{"formula": "C₆H₁₃ClN₂", "sg": "Cmc2₁", "xc": "MACE-MPA-0+D3(BJ) (machine-learned potential)", "remark": "without LO-TO splitting", "highest Γ-point phonon frequency [cm^-1]": 3051}
{"formula": "ordered Sn₀.₅Ge₁.₅C", "sg": "P3m1", "xc": "PET-OMat-S (machine-learned potential)", "C44 [GPa]": 52.51, "Poisson's ratio (Voigt–Reuss–Hill average)": 0.250, "H_V (empirical estimate) [GPa]": 7.948, "polycrystalline P-wave velocity [km/s]": 5.244, "polycrystalline transverse sound velocity [km/s]": 3.027, "elastic Debye temperature θ_D [K]": 386.3}
{"formula": "Pt₂PdTeSe₅", "sg": "Cm", "xc": "GGA-PBEsol", "remark": "doubtful", "density of states within about 0.2 eV of the Fermi energy [states/eV per atom]": 0.311}
{"formula": "RbRuO₂", "sg": "C2/c", "case": "at 1.5 GPa", "xc": "HSE", "net spin moment [Bohr magnetons per atom]": 0.25}
{"formula": "MgMnCu₄Zn₂", "sg": "P4/mmm", "xc": "PET-OMat-S (machine-learned potential)", "polycrystalline shear modulus in the Voigt-Reuss-Hill approximation [GPa]": 30.74, "aggregate Young's modulus Y (VRH) [GPa]": 83.71, "C11 [GPa]": 179.4, "C12 [GPa]": 24.56, "C13 [GPa]": 97.86, "C33 [GPa]": 107.2}
{"formula": "P4SeO7", "sg": "P-1", "case": "at 2 GPa", "xc": "HSE06+D3(BJ)", "calculated lowest direct bandgap [eV]": 4.237}
{"formula": "CrMoPt₆", "sg": "P6̄m2", "xc": "MACE-MPA-0 (machine-learned potential)", "polycrystalline shear modulus in the Voigt-Reuss-Hill approximation [GPa]": 91.55, "aggregate Young's modulus Y (VRH) [GPa]": 243.6, "C11 [GPa]": 407.6, "C12 [GPa]": 184.3, "C13 [GPa]": 152.7, "C33 [GPa]": 369.1}
{"formula": "ordered Ba₀.₅Sr₀.₅Si₂", "sg": "P6/mmm", "xc": "GGA-PBEsol", "atomic volume [Å³/atom]": 23.1}
{"formula": "Mg4NiPdGe2", "sg": "P-6m2", "case": "on the lattice of Mg4PtPdGe2", "xc": "r²SCAN", "calculated band-gap energy [eV]": 0.00}
{"formula": "Hf3TiBi2As2", "sg": "P-3m1", "case": "P-3m1 order with 50% unlike pairs", "xc": "WC", "remark": "doubtful: it includes the strain energy of another functional's geometry", "formation enthalpy [eV/atom]": -0.65}
{"formula": "CuSiF6", "sg": "P-31c", "case": "on the lattice of CuGeF6", "xc": "PBEsol+DMFT", "largest lasting magnetic moment of any d shell in the paramagnetic regime [Bohr magnetons]": 0.968, "max. d-shell μ_inst [Bohr magnetons]": 0.984}
{"formula": "Mg2CrTaN4", "sg": "P2/m", "case": "-0.75% uniaxial strain along [100]", "xc": "HSE", "largest on-site spin moment [Bohr magnetons]": 2.787, "elastic strain energy [meV/atom]": 0.829, "uniaxial tensile stress (negative in compression) [GPa]": -3.377}
{"formula": "ordered Al₀.₇₅Ga₀.₂₅O", "sg": "C2", "xc": "HSE06+BSE", "binding energy of the lowest Q = 0 exciton [eV]": 0.672, "lowest dipole-allowed exciton energy [eV]": 3.010, "photon energy at which the absorption coefficient reaches 10 μm⁻¹ [eV]": 2.845, "spectral reflectance at 589 nm [%]": 15.73, "589 nm refractive index": 2.314}
{"formula": "COS", "sg": "R3m", "case": "at 3 GPa", "xc": "HISS", "calculated band-gap energy [eV]": 6.15}
{"formula": "Ta11NbCr4", "sg": "Pm-3m", "case": "+2% uniaxial strain along [111]", "xc": "r²SCAN", "length of lattice vector a [Å]": 6.406, "D_calc [g cm⁻³]": 14.48, "mean nearest-neighbour distance [Å]": 2.752, "shortest Nb–X distance (X in the first shell) [Å]": 2.751, "distance from niobium to the furthest atom in its first coordination sphere [Å]": 2.811, "average transverse strain [%]": -0.817}
{"formula": "Ni2PbGa2", "sg": "P63/mmc", "xc": "r²SCAN", "atomic volume [Å³/atom]": 16.5}
{"formula": "Nb3VAs4Te4", "sg": "C2", "xc": "PBEsol+DMFT", "largest lasting magnetic moment of any d shell in the paramagnetic regime [Bohr magnetons]": 1.902, "max. d-shell μ_inst [Bohr magnetons]": 2.500}
{"formula": "Ti2AlN", "sg": "P63/mmc", "xc": "DFT-LDA", "density of states within about 0.2 eV of the Fermi energy [states/eV per atom]": 0.470}
{"formula": "BaAg₄Se₃", "sg": "Cmcm", "xc": "MACE-MPA-0 (machine-learned potential)", "polycrystalline shear modulus in the Voigt-Reuss-Hill approximation [GPa]": 4.91, "aggregate Young's modulus Y (VRH) [GPa]": 14.11, "Poisson's ratio (Voigt–Reuss–Hill average)": 0.436, "polycrystalline P-wave velocity [km/s]": 2.550, "polycrystalline transverse sound velocity [km/s]": 0.857, "elastic Debye temperature θ_D [K]": 99.26}
{"formula": "Bi₂MoO₆", "sg": "I4̄2m", "xc": "HSE", "remark": "doubtful: it includes the strain energy of another functional's geometry", "formation enthalpy [eV/atom]": -1.50}
{"formula": "HfS₂", "sg": "P3̄m1", "case": "constrained to the HfSe₂ lattice", "xc": "r2SCAN+D3(BJ)", "electron band mass [mₑ]": 0.76}
{"formula": "Pb₂ScBiO₆", "sg": "R3̄", "case": "uniaxially strained by +0.75% along [0001]", "xc": "HSE", "calculated lowest direct bandgap [eV]": 2.808, "directionally averaged hole effective mass (harmonic mean) [mₑ]": 1.182, "elastic strain energy [meV/atom]": 0.260, "uniaxial tensile stress (negative in compression) [GPa]": 1.132}
{"formula": "Cr₅Co", "sg": "Cmmm", "xc": "r²SCAN", "remark": "doubtful", "density of states within about 0.2 eV of the Fermi energy [states/eV per atom]": 0.519, "spin polarization near the Fermi level [%]": 77.81, "polycrystalline shear modulus in the Voigt-Reuss-Hill approximation [GPa]": 117.3, "aggregate Young's modulus Y (VRH) [GPa]": 273.5, "largest on-site spin moment [Bohr magnetons]": 2.510, "Poisson's ratio (Voigt–Reuss–Hill average)": 0.166}
{"formula": "ZrNb₂Ti₃Ge₂Si", "sg": "Amm2", "case": "biaxial ε_∥ = -2.4%, (010) plane", "xc": "GGA-PBEsol", "density of states within about 0.2 eV of the Fermi energy [states/eV per atom]": 0.392, "elastic strain energy [meV/atom]": 18.92, "average in-plane normal stress (+ tensile, − compressive) [GPa]": -7.885}
{"formula": "ordered Mg₀.₂₅Hg₀.₇₅Se₀.₅Te₀.₅", "sg": "Cmm2", "xc": "r²SCAN", "formation enthalpy [eV/atom]": -0.46}
{"formula": "ordered CsMg₀.₅Cd₀.₅AgS₂", "sg": "C222", "case": "constrained to the Cs₂MgZnAg₂S₄ lattice", "xc": "r²SCAN", "photon energy at which the absorption coefficient reaches 10 μm⁻¹ [eV]": 3.552, "spectral reflectance at 589 nm [%]": 16.15, "589 nm refractive index": 2.344, "absorption index k at 589 nm": 0.000, "193 nm refractive index": 1.927, "absorption index k at 193 nm": 1.419}
{"formula": "HfFe4Zn2Ge", "sg": "P4/mmm", "xc": "r²SCAN", "D_calc [g cm⁻³]": 9.273, "mean nearest-neighbour distance [Å]": 2.551, "length of lattice vector a [Å]": 4.354, "unit-cell edge length c [Å]": 5.717, "average distance from the Fe site to its 14 nearest neighbors [Å]": 2.779}
{"formula": "CH₇N₃O₃", "sg": "P2₁/c", "xc": "HSE06+D3", "calculated lowest direct bandgap [eV]": 5.458}
{"formula": "VMo₂PtTe₈", "sg": "P2/m", "xc": "DFT-LDA", "net spin moment [Bohr magnetons per atom]": 0.12}
{"formula": "Co₂AgCu", "sg": "P4mm", "xc": "r²SCAN", "density of states within about 0.4 eV of the Fermi energy [states/eV per atom]": 0.602, "spin polarization near the Fermi level [%]": -53.06, "largest on-site spin moment [Bohr magnetons]": 1.957}
{"formula": "Fe3Co4Pd", "sg": "Pm", "xc": "DFT-LDA", "density of states within about 0.2 eV of the Fermi energy [states/eV per atom]": 0.952, "spin polarization near the Fermi level [%]": -56.10, "largest on-site spin moment [Bohr magnetons]": 2.582}
{"formula": "Ca2Nb2O7", "sg": "P21", "xc": "MACE-MPA-0 (machine-learned potential)", "atomic volume [Å³/atom]": 13.3, "lab value": "volume = 12.75 Å³/atom (diffraction)"}